Simulation summary

| Formula | Symmetry | Case | Theory | Result | measured |
|---|---|---|---|---|---|
| Zr₂VH₅ | Imm2 | - | the learned potential PET-OMATPES, at its own relaxed structure and not DFT's | volume, as a learned potential alone relaxes it 8.94 Å³ per atom; formation energy, as a learned potential alone relaxes it -0.459 eV per atom; energy above rivals, as a learned potential alone relaxes it 69 meV per atom | - |
| Fr2PdBr2Cl2 | Cmce | - | the RPA on the volume (on PBEsol's orbitals) | volume by the RPA 36.10 Å³ per atom | - |
| RbCa(OH)3 | R3c | - | r2SCAN+rVV10 | formation energy -1.80 eV/atom | - |
| Cu₃Co₂ScO₈ | R-3m | - | r2SCAN meta-GGA | magnetic moment 0.00 μB/atom | - |
| YCuS2 | P212121 | - | r2SCAN meta-GGA | formation energy -1.55 eV/atom | - |
| CrThTe₃ | Pnma | - | r2SCAN meta-GGA | volume 29.5 Å³/atom | - |
| Co₃Mn₂O₆(OH)₄ | Cm | - | r2SCAN+rVV10 | formation energy -1.50 eV/atom | - |
| BaFe2Ge2 | I4/mmm | - | r2SCAN meta-GGA | density 6.04 g/cm³; cohesive energy 4.06 eV/atom; states at Fermi level 0.161 per eV per atom | - |
| CuAuI4 | P2/c | - | HSE06 hybrid DFT | calculated band gap 0.72 eV | - |
| TaNiAs | Pnma | - | r2SCAN meta-GGA | shear modulus 74 GPa; Young's modulus 199 GPa | - |
| YSb | P6₃/mmc | no spin | DFT (PBE) | volume 30.8 Å³/atom | YSb (Fm-3m): volume 29.28 Å³/atom (diffraction) |
| Zr₂Ni₂InSb | P-4m2 | - | DFT (PBE) | volume 19.4 Å³/atom | - |
| RbZn₄As₃ | P-6m2 | - | r2SCAN+rVV10 | formation energy -0.35 eV/atom | - |
| Sr₂MnReO₆ | C2/m | - | r2SCAN meta-GGA | largest atomic moment 3.64 μB; magnetisation 0.00 T; size of the spin polarisation at Fermi level 0.0 %; lead of parallel spins over the best other order -15 meV per magnetic atom | Sr2MnReO6 (double perovskite, P21/c): saturation moment per atom 0.28 μB (4.2 K, at 5 T) |
| LaTa2O6 | Fm-3m | - | r2SCAN meta-GGA | density 7.95 g/cm³; cohesive energy 7.34 eV/atom; states at Fermi level 0.21 per eV per atom | - |
| Na2ZnSi | Cmcm | - | DFT (PBE) | magnetic moment 0.00 μB/atom | - |
| Na₂MoO₄ | Cmcm | - | r2SCAN meta-GGA | magnetic moment 0.00 μB/atom | - |
| ZrCo₂CuB₂ | Cmmm | - | r2SCAN meta-GGA | largest atomic moment 0.35 μB; magnetisation 0.19 T; size of the spin polarisation at Fermi level 7 %; lead of parallel spins over the best other order 3 meV per magnetic atom | - |
| FeIr(BO₃)₂ | R-3 | - | r2SCAN+U | density 6.64 g/cm³; energy above competing phases 56 meV/atom | - |
| Sr2MnTcO6 | Fm-3m | - | r2SCAN meta-GGA | largest atomic moment 2.32 μB; magnetisation 0.01 T; size of the spin polarisation at Fermi level 39 %; lead of parallel spins over the best other order -246.4 meV per magnetic atom | - |
| Sc₂IrC₂ | I4/mmm | - | r2SCAN meta-GGA | formation energy -0.50 eV/atom | - |
| Ni9O8F2 | C2/m | - | r2SCAN+U | largest atomic moment 1.67 μB; magnetisation 0.13 T | - |
| PbYb₂Cl₆ | P2₁/m | - | r2SCAN meta-GGA | calculated band gap 0.00 eV | - |
| Ru₂ZrIn | Fm-3m | - | r2SCAN meta-GGA | density 10.10 g/cm³; energy above competing phases 25 meV/atom; cohesive energy 5.61 eV/atom; states at Fermi level 1.00 per eV per atom | - |
| SiH₂Se | Cm | - | r2SCAN+D4 | lattice energy 67.0 kJ/mol | - |
| Cs₂KAs | P2₁3 | - | DFT (PBE) | calculated least direct gap 0.13 eV | - |
| K₂Mn₅Cl₁₂ | P-1 | - | r2SCAN+U+rVV10 | volume 26.9 Å³/atom | - |
| LaPt₂Si₂ | I4/mmm | - | r2SCAN meta-GGA | formation energy -1.14 eV/atom | - |
| Sr₂TiGeO₆ | P4/mmm | - | r2SCAN meta-GGA | magnetic moment 0.00 μB/atom | - |
| double perovskite Ba₂CdWO₆ | - | - | HSE06 hybrid DFT | magnetic moment 0.00 μB/atom | - |
| PdAu2Cl4 | P-1 | - | r2SCAN+rVV10 | formation energy -0.46 eV/atom | - |
| HfMnCo | Imma | - | r2SCAN meta-GGA | magnetic moment 1.18 μB/atom | - |